First-principles data

compound; space group; system; theory; remark; result; experiment
Se2V; R3m, no. 160; external pressure of 0.5 GPa; HSE06+D3(BJ); -; calculated VBM–CBM gap 0.57 eV; -
Ir7Pb; Fm-3m, no. 225; -; r2SCAN; doubtful; D(E) averaged from about 0.2 eV below to about 0.2 eV above EF 0.733 states/eV per atom; -
Rb2RuF6; P-3m1; -; mBEEF; -; magnetic moment 0.22 μ_B/atom; -
AuRhGeS4; Imma; -; LC-ωPBE; -; calculated VBM–CBM gap 5.61 eV; -
Ga2LaNi4Y; P-6m2, no. 187; -; WC; -; D(E) averaged from about 0.2 eV below to about 0.2 eV above EF 0.613 states/eV per atom; -
Ga3GeSc4; Pmm2, no. 25; -; r2SCAN-L; doubtful: it includes the strain energy of another functional's geometry; formation enthalpy -0.70 eV/atom; -
CdP2Rb2Sr; P-4m2, no. 115; -; PET-OMAD-S (machine-learned potential); without LO-TO splitting; highest phonon wavenumber at q = 0 (without LO–TO splitting) 267 cm⁻¹; -
L10 RhV; -; -; HSE06; -; cell volume per atom 13.2 Å3/atom; volume = 13.58 Å³/atom (diffraction)